1. MoW$_{2}$Se$_{3}$Te$_{3}$ in No. 156, under 1 GPa: rev-vdW-DF2 density of states within about 0.2 eV of the Fermi energy 0.363 states/eV per atom
2. Rh$_{3}$CuAl$_{4}$ in No. 123: SevenNet-0 (machine-learned potential) G$_{H}$ 33.47 GPa, aggregate Young's modulus Y (VRH) 94.15 GPa, single-crystal elastic constant C11 206.0 GPa, single-crystal elastic constant C12 157.0 GPa, single-crystal elastic constant C13 154.1 GPa, single-crystal elastic constant C33 177.2 GPa
3. TlAlPo2 in I4/mcm, +4.5% biaxial strain in the (001) plane: r2SCAN median of the energy distribution of optical transitions 3.251 eV, strain energy 16.10 meV per atom, average in-plane normal stress (+ tensile, − compressive) 1.587 GPa
4. Ga in No. 166: PET-OMAD-S (machine-learned potential) mean atomic volume 17.8 A^3/atom [observed: Ga (Cmcm): volume = 18.63 Å³/atom (220 K, diffraction)]
5. In$_{3}$Ga$_{4}$Sb$_{3}$As$_{4}$ in No. 160, -2% (10-10) biaxial strain: r2SCAN strain energy 8.262 meV per atom, average in-plane normal stress (+ tensile, − compressive) -2.324 GPa
6. Ti5Ge in P-62m: MACE-MPA-0 (machine-learned potential) mean atomic volume 16.4 A^3/atom
7. FePt$_{2}$Ni in No. 123: N12 net spin moment 0.98 μB/atom
8. pyrite IrO$_{2}$: PET-OMat-S (machine-learned potential) mean atomic volume 10.0 A^3/atom [observed: IrO2 (P42/mnm): volume = 10.68 Å³/atom (diffraction)]
9. Rb3RhH6 in Fm-3m: PBEsol mean atomic volume 16.0 A^3/atom
10. CaCo$_{3}$SiGe$_{3}$O$_{12}$ in No. 148: PET-OMat-S (machine-learned potential) G$_{H}$ 111.8 GPa, aggregate Young's modulus Y (VRH) 281.4 GPa, single-crystal elastic constant C11 345.6 GPa, single-crystal elastic constant C12 122.3 GPa, single-crystal elastic constant C13 113.3 GPa, single-crystal elastic constant C33 359.7 GPa
11. CSe$_{2}$ in No. 60: evGW0@r2SCAN computed energy gap 4.94 eV
12. C$_{10}$H$_{16}$N$_{2}$O$_{3}$Te$_{4}$ in No. 15: HSE06+D3(BJ) (remark: without LO-TO splitting) highest-frequency Γ mode without LO–TO splitting 3400 cm^-1